DFT results

## Al6P2AsSb3 (Pmm2), Ru substituting for Al (site 5 of 6), 1 in 24
r2SCAN results
remark: doubtful
calculated widest DOS gap near the Fermi level EF: 0.353 eV

## MgZn5O6 (P1), Ga substituting for Zn (site 5 of 5), 1 in 10
PBE results
calculated widest DOS gap near the Fermi level EF: 0.886 eV
calculated occupied-unoccupied gap: 0.000 eV

## BiS3Sb (C2, monoclinic), neutral antisite Sb on the Bi sublattice (Sb_Bi), 30-atom cell
PBEsol results
calculated widest DOS gap near the Fermi level EF: 0.864 eV
calculated occupied-unoccupied gap: 0.864 eV

## InLiO2 (I41/amd, tetragonal), under +1.2% of biaxial strain in the (001) plane
HSE06 results
calculated widest DOS gap near the Fermi level EF: 3.513 eV
calculated occupied-unoccupied gap: 3.513 eV
experiment: unstrained InLiO2 (tetragonal, I41/amd): band gap 4.0 eV (powder, UV-vis diffuse reflectance)

## GeO8SiSn2 (Cmmm, orthorhombic), Bi on the Sn site (Bi_Sn), 1 in 4
PBE0 results
calculated widest DOS gap near the Fermi level EF: 1.141 eV
calculated occupied-unoccupied gap: 0.000 eV

## Ag2O (P42/nnm, tetragonal), H on the O site (H_O), under -1.6% of biaxial strain in the (001) plane, 1 in 8
LDA results
calculated widest DOS gap near the Fermi level EF: 0.532 eV
calculated occupied-unoccupied gap: 0.000 eV
experiment: undoped Ag2O (Pn-3m): band gap 1.2 eV (300 K)

## wurtzite ZnO (P63mc), neutral O interstitial, 36-atom cell
PBE results
calculated widest DOS gap near the Fermi level EF: 0.558 eV
calculated occupied-unoccupied gap: 0.558 eV
experiment: undoped ZnO (hexagonal, P63mc): band gap 3.3 eV

## TiSiO4 (P2), neutral O vacancy (site 6 of 6), 36-atom cell
HSE03 results
calculated widest DOS gap near the Fermi level EF: 3.408 eV
calculated occupied-unoccupied gap: 3.408 eV

## PtS8Zr3 (R-3m, rhombohedral)
PBE0@PBE results
calculated widest DOS gap near the Fermi level EF: 1.818 eV
calculated occupied-unoccupied gap: 1.818 eV

## ClHNa2 (R-3m, rhombohedral), S on the Cl site (S_Cl), under -0.8% of biaxial strain in the (0001) plane ({111} on the underlying cubic axes), 1 in 7
PBE results
calculated widest DOS gap near the Fermi level EF: 3.819 eV
calculated occupied-unoccupied gap: 0.000 eV

## InN4Sc2Y (I-4m2, tetragonal)
PBE results
calculated widest DOS gap near the Fermi level EF: 0.781 eV
calculated occupied-unoccupied gap: 0.781 eV

## Cu3TeS3Cl (Cm), under +0.5% of biaxial strain in the (11-20) plane
PBEsol0 results
calculated widest DOS gap near the Fermi level EF: 2.385 eV
calculated occupied-unoccupied gap: 2.385 eV

## BaB2S4 (Cc)
PBE results
calculated widest DOS gap near the Fermi level EF: 2.622 eV
calculated occupied-unoccupied gap: 2.622 eV

## INa (Fm-3m, cubic), neutral H at an interstitial site (H_i), 32-atom cell
PBEsol results
calculated widest DOS gap near the Fermi level EF: 1.405 eV
calculated occupied-unoccupied gap: 1.405 eV
experiment: undoped INa (Fm-3m): band gap 5.9 eV (at an uncertain temperature)

## GaInSe2 (P3m1, trigonal)
HSE03 results
calculated widest DOS gap near the Fermi level EF: 1.056 eV
calculated occupied-unoccupied gap: 1.056 eV

## CaCdSSe (Pmm2, orthorhombic)
HSE06 results
calculated widest DOS gap near the Fermi level EF: 2.685 eV
calculated occupied-unoccupied gap: 2.685 eV